Al₂BaHfO₆ in #123; r²SCAN; theoretical density: 7.454 g/cm3; average nearest-neighbor distance ⟨d_NN⟩: 1.990 Å; lattice constant a: 3.735 Å; lattice parameter c: 7.439 Å; average distance from the Hf site to its 12 nearest neighbors: 2.505 Å
Eu₂PbZn₅ in #63; PBE+U; magnetic moment: 1.83 Bohr magnetons per atom
CoCuNi₂ in #65; PBE; formation energy from the elements: 0.06 eV per atom
AlGaPSb in #25; PBE; electron effective mass m*: 0.16 mₑ
Ir₄ZnZr in #216; LDA; cell volume per atom: 15.7 Å³/atom
Ag₂ClF in #123; SevenNet-l3i5 (machine-learned potential); cell volume per atom: 19.1 Å³/atom
3C-metallic silver, at p = 6 GPa; PBEsol; N(E) within ~0.2 eV of E_F: 0.255 states/eV per atom; mean Fermi speed: 14.43 10⁵ m/s; melting temperature: 1546 K; vs experimental value: Ag (Fm-3m) at ambient pressure: melting point = 1235 K (CRC Handbook value)
PtPd2Cd in C2/m, +1.5% biaxial strain in the (100) plane; PBEsol; N(E) within ~0.2 eV of E_F: 0.868 states/eV per atom; mean Fermi speed: 3.221 10⁵ m/s; average in-plane stress (tensile positive): 3.945 GPa
MgSiO₃ (magnesium metasilicate) in #12, +4.5% equibiaxial strain in (001); PBEsol; strain energy per atom: 32.64 meV atom⁻¹; average in-plane stress (tensile positive): 10.63 GPa
sudburyite (palladium monoantimonide) in #194, +1.5% equibiaxial strain in (101̄0); MACE-MPA-0 (machine-learned potential) (remark: without LO-TO splitting); highest Γ-point phonon frequency: 170 1/cm
Ag₂Cu₄Ni in #107; revTPSS; N(E) within ~0.2 eV of E_F: 0.355 states/eV per atom
Al₃As₄Ga₅P₄ in #160, +2% equibiaxial strain in (101̄0); PBEsol; cell volume per atom: 22.1 Å³/atom
InAl3P2As2 in Pmm2, at 1.5 GPa; BLYP; cell volume per atom: 24.3 Å³/atom
Nb₃Ni₄Si₄W in #6, -2.4% biaxial strain in (001), no Poisson relaxation; LDA; N(E) within ~0.4 eV of E_F: 0.553 states/eV per atom; strain energy per atom: 27.48 meV atom⁻¹; average in-plane stress (tensile positive): -15.18 GPa
IrTa₂ in #140; MS2; N(E) within ~0.2 eV of E_F: 0.863 states/eV per atom
O₆ReW in #123, -3.6% equibiaxial strain in (001); SevenNet-0 (machine-learned potential); cell volume per atom: 13.1 Å³/atom